DFT results

According to MACE-MPA-0 (machine-learned potential), MoSi2-type Ti$_{2}$Pd [I4/mmm] (under biaxial strain of +1.5% in the (001) plane, other dimensions fixed) has a lowest q = 0 optical phonon frequency ν$_{opt}$ (minus sign if imaginary) of 143.2 cm⁻¹.
At the PBEsol level, Au$_{2}$BiSn [P$\bar{6}$m2] (remark: doubtful) shows a mean Fermi velocity ⟨v$_{F}$⟩ of 7.859 10⁵ m/s.
At the mBJ level, beta-cristobalite SiO$_{2}$ [I$\bar{4}$2d] (at 2 GPa) (remark: doubtful) shows a reciprocal of the direction-averaged inverse hole effective mass of 6.830 mₑ.
At the PBE level, cubic CaF$_{2}$ (at 16 GPa) shows a cell volume per atom of 12.1 Å^3/atom. Experiment gives CaF2 (Fm-3m) at ambient pressure a volume of 13.59 Å³/atom (298 K, diffraction).